When Ti$_{12}$SiO$_{4}$N$_{12}$ (I$\bar{4}$3m) is calculated with r2SCAN meta-GGA, the B$_{0}$ is 234 GPa.
We ran r2SCAN meta-GGA on Pt$_{3}$Zn$_{7}$ (Imm2) and found that its B$_{0}$ is 107 GPa.
When Ti4CuAu3 (Pmmn) is calculated with r2SCAN meta-GGA, the B$_{0}$ is 144 GPa.
We ran r2SCAN meta-GGA on KDySiO$_{4}$ (Pnma) and found that its B$_{0}$ is 110 GPa.
When AgMgPS4 (I-4) is calculated with r2SCAN+rVV10, the B$_{0}$ is 41 GPa.
When InSbTe2 (R-3m) is calculated with r2SCAN+rVV10, the B$_{0}$ is 40 GPa.
We ran r2SCAN meta-GGA on HfB$_{2}$O$_{5}$ (C2/c) and found that its B$_{0}$ is 107 GPa. In experiments on HfB2O5 (P21/c), the bulk modulus is 223 GPa (single crystal, synchrotron single-crystal X-ray diffraction in a diamond anvil cell).
We ran r2SCAN+rVV10 on TaSiAs (P4/nmm) and found that its B$_{0}$ is 174 GPa.
When ZrSb2 (P4/nmm) is calculated with r2SCAN meta-GGA, the B$_{0}$ is 90 GPa.
We ran r2SCAN+rVV10 on Ag$_{3}$Sn$_{2}$Si$_{3}$P$_{6}$ (I$\bar{4}$3m) and found that its B$_{0}$ is 80 GPa.
We ran r2SCAN meta-GGA on LiBiSc2Mo6O24 (P21) and found that its B$_{0}$ is 18 GPa.
We ran r2SCAN+rVV10 on Na$_{2}$BaO$_{2}$ (P$\bar{3}$m1) and found that its B$_{0}$ is 65 GPa.